Simulation summary

According to PW91, hexagonal MnRh3B2C2 in P-6m2, no. 187 has a DOS within ~0.2 eV of EF of 0.293 states/eV per atom. According to DFT (LDA), B2 AlRu has a DOS within ~0.2 eV of EF of 0.769 states/eV per atom and an average electron speed at the Fermi level of 5.712 10⁵ m/s. At the DFT (PBE) level, NbMoRhCo in Pmmm (at 7.5 GPa) shows a DOS within ~0.2 eV of EF of 0.859 states/eV per atom and an average electron speed at the Fermi level of 4.975 10⁵ m/s. At the DFT (PBE) level, tetragonal AuAg2 in I4/mmm, no. 139 (fixed AuCu2 cell) shows a DOS within ~0.2 eV of EF of 0.225 states/eV per atom and an average electron speed at the Fermi level of 13.73 10⁵ m/s. At the DFT (PBEsol) level, Co2Ag3 in R-3m shows a DOS within ~0.2 eV of EF of 1.045 states/eV per atom, a DOS spin polarization near EF of -72.92 % and a largest local spin magnetic moment μ_spin of 1.788 μB. At the MS2 level, orthorhombic ZrTaGe2 in Pmm2, no. 25 (pressure: 10 GPa) shows a DOS within ~0.2 eV of EF of 0.427 states/eV per atom. According to DFT (r2SCAN), hexagonal Fe7Ru in P-6m2, no. 187 has a DOS within ~0.2 eV of EF of 1.078 states/eV per atom. At the PBE+D3(BJ) level, NbSSe in P-6m2 shows a DOS within ~0.2 eV of EF of 0.856 states/eV per atom. According to DFT (PBE), NaTl-type LiZn in Fd-3m, no. 227 has a DOS within ~0.2 eV of EF of 0.301 states/eV per atom and an average electron speed at the Fermi level of 10.34 10⁵ m/s. At the DFT (PBEsol) level, cuprostibite (Cu2Sb) (-1.5% strain along [110], no Poisson relaxation) shows a DOS within ~0.2 eV of EF of 0.282 states/eV per atom, a strain energy of 1.654 meV atom⁻¹ and a tension-positive uniaxial stress of -2.340 GPa. According to PBE+D4, hexagonal In2NP in P-6m2, no. 187 (remark: doubtful) has a DOS within ~0.2 eV of EF of 0.188 states/eV per atom. According to r2SCAN+D3(BJ), monoclinic Zr2TiSSe5 in Cm, no. 8 (pressure: 4 GPa) (remark: doubtful) has a DOS within ~0.2 eV of EF of 0.073 states/eV per atom. According to DFT (PBEsol), tetragonal AgGa2 in P4/mmm, no. 123 has a DOS within ~0.2 eV of EF of 0.319 states/eV per atom and an average electron speed at the Fermi level of 9.778 10⁵ m/s. At the DFT (PBEsol) level, rhombohedral Ru3Co3Ni in R3m, no. 160 (-1.5% [0001] uniaxial strain) shows a DOS within ~0.2 eV of EF of 1.425 states/eV per atom, a DOS spin polarization near EF of -22.94 %, a largest local spin magnetic moment μ_spin of 1.401 μB, a strain energy of 3.835 meV atom⁻¹ and a tension-positive uniaxial stress of -6.798 GPa. At the DFT (PBEsol) level, cubic LiAg2Ga in Fm-3m, no. 225 shows a DOS within ~0.2 eV of EF of 0.267 states/eV per atom and an average electron speed at the Fermi level of 12.30 10⁵ m/s. According to DFT (PBE), tetragonal MnAu2 in I4/mmm, no. 139 (pressure: 5 GPa) has a DOS within ~0.2 eV of EF of 0.314 states/eV per atom, an average electron speed at the Fermi level of 8.049 10⁵ m/s, a DOS spin polarization near EF of -2.23 %, a largest local spin magnetic moment μ_spin of 3.831 μB, an isotropically averaged Drude plasma energy of 6.457 eV and a free-carrier plasma energy in the ab plane of 6.560 eV. In the lab, MnAu2 (I4/mmm) at ambient pressure shows an ordered moment of 3.6 μB (powder, for Mn, 0 K, neutron diffraction). At the DFT (PBE) level, hexagonal TiMoSe4 in P-6m2, no. 187 (remark: doubtful) shows a DOS within ~0.2 eV of EF of 0.220 states/eV per atom. According to PW91, hexagonal LiMg2 in P63/mmc, no. 194 (remark: doubtful) has a DOS within ~0.2 eV of EF of 0.383 states/eV per atom. According to PBE+rVV10L, orthorhombic TiGaSb in Fdd2, no. 43 has a DOS within ~0.2 eV of EF of 0.386 states/eV per atom. At the LAK level, hexagonal CoCu in P-6m2, no. 187 shows a DOS within ~0.2 eV of EF of 0.436 states/eV per atom, an average electron speed at the Fermi level of 5.701 10⁵ m/s, a DOS spin polarization near EF of -39.64 % and a largest local spin magnetic moment μ_spin of 1.925 μB. At the DFT (r2SCAN) level, orthorhombic CoPtSi2 in Pmc21, no. 26 (under +3.38% shear between [100] and [010]) shows a DOS within ~0.2 eV of EF of 0.197 states/eV per atom, a strain energy of 6.191 meV atom⁻¹ and a shearing stress (τ) of 4.425 GPa. At the DFT (PBEsol) level, hexagonal CsTiBr3 in P63/mmc, no. 194 ((0001)-plane biaxial strain: +3%, cell clamped out of plane) shows a DOS within ~0.2 eV of EF of 0.553 states/eV per atom, a DOS spin polarization near EF of 78.42 %, a strain energy of 4.805 meV atom⁻¹ and an average in-plane normal stress (+ tensile, − compressive) of 0.870 GPa. According to rSCAN, cubic ZrN has a DOS within ~0.2 eV of EF of 0.324 states/eV per atom and an average electron speed at the Fermi level of 10.46 10⁵ m/s. At the DFT (r2SCAN) level, face-centered cubic Cu shows a DOS within ~0.2 eV of EF of 0.284 states/eV per atom, an average electron speed at the Fermi level of 11.51 10⁵ m/s, an arithmetic mean of the Voigt and Reuss shear moduli of 56.10 GPa, an isotropic Young's modulus in the Voigt–Reuss–Hill (VRH) scheme of 150.9 GPa, a second-order elastic constant C11 of 199.0 GPa and a second-order elastic constant C12 of 143.4 GPa. As measured, Cu (Fm-3m) has a shear modulus of 48.3 GPa (fcc), a Young's modulus of 123 GPa (fcc), a C11 of 169 GPa (cubic, single crystal, 298 K, adiabatic) and a C12 of 121 GPa (fcc, single crystal, 298 K). At the PBE+D3(BJ) level, InTaSe4 in P-6m2 shows a DOS within ~0.2 eV of EF of 0.789 states/eV per atom. At the optB88-vdW level, Ge2Nb3C3Sn2 in R3m shows a DOS within ~0.2 eV of EF of 0.685 states/eV per atom. At the PW91 level, rhombohedral La2PtGeO6 in R-3, no. 148 (fixed La2PtSiO6 cell) shows a DOS within ~0.2 eV of EF of 0.429 states/eV per atom. According to DFT (PBE), β′-AgZn in Pm-3m (+1% uniaxial strain along [111]) has a DOS within ~0.2 eV of EF of 0.251 states/eV per atom, an average electron speed at the Fermi level of 14.03 10⁵ m/s, a strain energy of 0.425 meV atom⁻¹ and a tension-positive uniaxial stress of 1.160 GPa. According to DFT (PBEsol), cubic YAl2 in Fd-3m, no. 227 has a DOS within ~0.2 eV of EF of 0.599 states/eV per atom and a melting point of 1782 K. When it is measured, the melting point is 1758 K. At the DFT (PBE) level, orthorhombic CrW3C2N2 in Fmm2, no. 42 (+1.2% biaxial strain parallel to (001)) shows a DOS within ~0.2 eV of EF of 0.408 states/eV per atom, a strain energy of 7.713 meV atom⁻¹ and an average in-plane normal stress (+ tensile, − compressive) of 10.13 GPa. According to DFT (PBE), bcc Mo has a DOS within ~0.2 eV of EF of 0.639 states/eV per atom and an average electron speed at the Fermi level of 7.756 10⁵ m/s. According to DFT (r2SCAN), tetragonal CaFeCoP2 in I-4m2, no. 119 (fixed CaFeCoAs2 cell) has a DOS within ~0.2 eV of EF of 0.508 states/eV per atom.